{"compound": "ordered chalcopyrite ZnSnP2", "method": "r2SCAN+rVV10", "static dielectric constant": 12.7, "experiment": "static permittivity 10 (chalcopyrite, 300 K)"}
{"compound": "In2Te3", "space_group": "Imm2", "method": "r2SCAN+rVV10", "static dielectric constant": 12.8, "experiment": "In2Te3 (α, F-43m): static permittivity 16"}
{"compound": "ceria (CeO2)", "space_group": "Fm-3m", "method": "r2SCAN0", "static dielectric constant": 26.4, "experiment": "static permittivity 26 (cubic)"}
{"compound": "melilite-type Ca2ZnSi2O7", "method": "RPBE", "static dielectric constant": 14.2, "experiment": "static permittivity 11 (polycrystal, microwave measurement)"}
{"compound": "spinel CdIn2S4", "method": "HSEsol", "static dielectric constant": 12.1, "experiment": "static permittivity 17"}
{"compound": "cubic perovskite LiBaF3", "method": "PBE+D3", "static dielectric constant": 15.9, "experiment": "static permittivity 11.71 (cubic)"}
{"compound": "Ba(N3)2", "space_group": "No. 11", "method": "B3LYP", "static dielectric constant": 7.6, "experiment": "static permittivity 7.7"}
{"compound": "rutile MnF2", "space_group": "No. 136", "method": "GGA-PBE", "static dielectric constant": 9.5}
{"compound": "MnWO4", "space_group": "No. 13", "method": "HSE06+D3", "remark": "D3 may have made this false", "static dielectric constant": 14.9, "experiment": "static permittivity 19.3 (298 K, eps11 component, 5-500 kHz)"}
{"compound": "CaTa2O6", "space_group": "No. 62", "method": "revPBE+D3", "static dielectric constant": 43.0, "experiment": "CaTa2O6 (phase not stated): static permittivity 21.2 (ceramic, microwave frequency)"}
{"compound": "LaPO4", "space_group": "No. 14", "method": "r2SCANh", "static dielectric constant": 11.6, "experiment": "static permittivity 10.4 (polycrystal, microwave resonance)"}
{"compound": "double perovskite La2MgTiO6", "method": "PBE0", "static dielectric constant": 30.3, "experiment": "static permittivity 28.4 (powder, Hakki-Coleman microwave resonator)"}